Formula; Symmetry; Theory; Remark; Result; measured
o-LiBH4; -; revPBE; it relaxed far from the starting structure; volume 9.8 Å3/atom; -
CsCuZrS3; Cmcm; SCAN; -; "a-axis length 3.780 Å; lattice parameter b 15.486 Å; lattice parameter c 9.831 Å"; a = 3.781 Å (single crystal, 293 K, single-crystal X-ray diffraction, on the paper's own axes)